Task: estimate the HSE06@PBE result for ordered Mg$_{0.5}$Cd$_{0.5}$S$_{0.5}$Se$_{0.5}$ [R3m, rhombohedral] (+2.4% [0001] uniaxial strain, lateral dimensions fixed).
Answer: theoretical smallest valence-to-conduction band gap at the same k-point 2.499 eV

Task: estimate the HSE06 result for YNbO$_4$ [P$\bar{4}$m2, tetragonal].
Answer: theoretical smallest valence-to-conduction band gap at the same k-point 3.469 eV
When YNbO4 (monoclinic fergusonite, C2/c) is measured, the band gap is 4.55 eV (powder, UV-vis diffuse reflectance).

Task: estimate the HSE06@PBE result for Sr$_3$AlAs$_3$ [Cmce, orthorhombic].
Answer: theoretical smallest valence-to-conduction band gap at the same k-point 1.655 eV

Q: What does LDA give for ordered Na$_{0.75}$Li$_{0.25}$S [P$\bar{3}$m1, trigonal] (biaxially strained by +2.4% in the (0001) plane)?
A: The theoretical smallest valence-to-conduction band gap at the same k-point is 1.289 eV.

Task: estimate the PBE0@PBE result for ordered Ba$_{0.5}$Sr$_{0.5}$Cd$_2$As$_2$ [P$\bar{3}$m1, trigonal] (at p = 1 GPa).
Answer: theoretical smallest valence-to-conduction band gap at the same k-point 1.470 eV

Q: What does HSEsol give for LiTaO$_3$ [P4/mbm, tetragonal]?
A: The theoretical smallest valence-to-conduction band gap at the same k-point is 4.094 eV.
As measured, LiTaO3 (R3c) has a smallest direct gap of 4.9 eV (298 K).

Q: What does r2SCAN give for ordered Sn$_{0.5}$Ge$_{0.25}$Si$_{0.25}$O$_2$ [Cmm2, orthorhombic]?
A: The theoretical smallest valence-to-conduction band gap at the same k-point is 1.778 eV.

Task: estimate the PBEsol result for Cd$_5$ZnS$_6$ [P3m1, trigonal].
Answer: theoretical smallest valence-to-conduction band gap at the same k-point 1.135 eV

Task: estimate the GW (G0W0@PBE) result for Sn$_2$NF [Pmn2$_1$, orthorhombic] (-3% axial strain in the [100] direction) (remark: doubtful).
Answer: theoretical smallest valence-to-conduction band gap at the same k-point 0.382 eV

Task: estimate the PBE result for SrCaTi2O6 [Pmm2].
Answer: theoretical smallest valence-to-conduction band gap at the same k-point 2.275 eV

Q: What does HSE06@PBE give for B1 RbF?
A: The theoretical smallest valence-to-conduction band gap at the same k-point is 7.611 eV.
As measured, RbF (Fm-3m) has a band gap of 10.0 eV (approximate value).

Q: What does PBEsol give for a 2D sheet of Bi$_2$Te$_3$?
A: The theoretical smallest valence-to-conduction band gap at the same k-point is 1.251 eV.

Q: What does GW (G0W0@PBEsol) give for wurtzite GaP [P6$_3$mc, hexagonal]?
A: The theoretical smallest valence-to-conduction band gap at the same k-point is 2.129 eV.
When GaP (P63mc) is measured, the band gap is 2.19 eV (nanostructure, film, 10 K, photoluminescence excitation).

Q: What does PBEsol give for InBGaAl$_2$N$_5$ [R3m, rhombohedral]?
A: The theoretical smallest valence-to-conduction band gap at the same k-point is 1.086 eV.

Task: estimate the r2SCAN+D3(BJ)-ATM result for ordered Na$_{0.5}$Li$_{0.5}$I$_3$O$_8$ [P$\bar{4}$, tetragonal] (biaxially strained by -0.8% in the (100) plane) (remark: doubtful: the cells may differ in a second way, such as a distortion that only some of them made, so their differences needn't come from the stated change).
Answer: theoretical smallest valence-to-conduction band gap at the same k-point 3.497 eV

Q: What does HSE06@PBE give for Al$_3$Ta$_3$N$_8$ [Pm, monoclinic]?
A: The theoretical smallest valence-to-conduction band gap at the same k-point is 3.774 eV.